First-principles data

Crystal & Space group & System & Method & Remark & Result & experimental value \\
\hline
TaW2Si6 & #21 & - & DFT-PBE & - & density of states within about 0.2 eV of the Fermi energy 0.255 states/eV per atom & - \\
ordered PbS0.5Se0.5 & #25 & - & DFT-PBE & - & lowest Γ-point phonon frequency excluding acoustic modes (imaginary reported as negative) -36.59 1/cm & - \\
K2InBiI6 & #225 & - & PET-OMAD-S (machine-learned potential) & - & volume per atom 46.4 Å^3/atom & - \\
V4AlC3 MAX phase & - & - & DFT-PBE & - & density of states within about 0.4 eV of the Fermi energy 0.411 states/eV per atom & - \\
AcN & #186 & - & DFT-r2SCAN & - & length of lattice vector a 4.287 Å; c lattice constant 6.272 Å; density 8.019 g cm⁻³; mean NN distance 2.543 Å; shortest N nearest-neighbour distance 2.543 Å; first-shell N bond distance (max.) 2.551 Å & - \\
ordered InGa0.5Al0.5O3 & #187 & under uniaxial strain of -3% in the [11-20] direction & DFT (LDA) & - & length of lattice vector a 3.265 Å; c lattice constant 11.95 Å; density 6.496 g cm⁻³; mean NN distance 1.937 Å; shortest O nearest-neighbour distance 1.858 Å; first-shell O bond distance (max.) 2.171 Å & - \\
AlSb & - & - & MACE-MPA-0 (machine-learned potential) & - & volume per atom 29.9 Å^3/atom & volume 28.86 Å³/atom (diffraction) \\
HfZrSn2O8 & Pm & - & PET-OMat-S (machine-learned potential) & - & GH 22.02 GPa; modulus of elasticity (Hill average) 54.50 GPa; Voigt-Reuss-Hill Poisson ratio ν_VRH 0.237; aggregate compressional wave velocity VP 3.725 km/s; shear sound speed (polycrystalline) 2.186 km/s; Debye temperature ΘD from the average sound velocity 270.1 K & - \\
4H-CdI2 & - & - & PBE+D3(BJ) & - & formation energy from the elements -0.86 eV/atom & CdI2 (hexagonal): formation enthalpy -203.3 kJ/mol (298 K) \\
ZnSnO3 & #12 & under uniaxial strain of +3% in the [001] direction & MACE-MPA-0 (machine-learned potential) & - & volume per atom 12.9 Å^3/atom & - \\
FeNiO2 & #12 & - & CHGNet 0.3.0 (machine-learned potential) & doubtful: it relaxed to a cell whose proportions differ from the given one's by over 8% & GH 36.41 GPa; modulus of elasticity (Hill average) 96.79 GPa; Voigt-Reuss-Hill Poisson ratio ν_VRH 0.329; aggregate compressional wave velocity VP 4.829 km/s; shear sound speed (polycrystalline) 2.437 km/s; Debye temperature ΘD from the average sound velocity 378.5 K & - \\
MgZnTe2 & P3m1 & - & DFT-PBE & - & calculated Eg 1.22 eV & - \\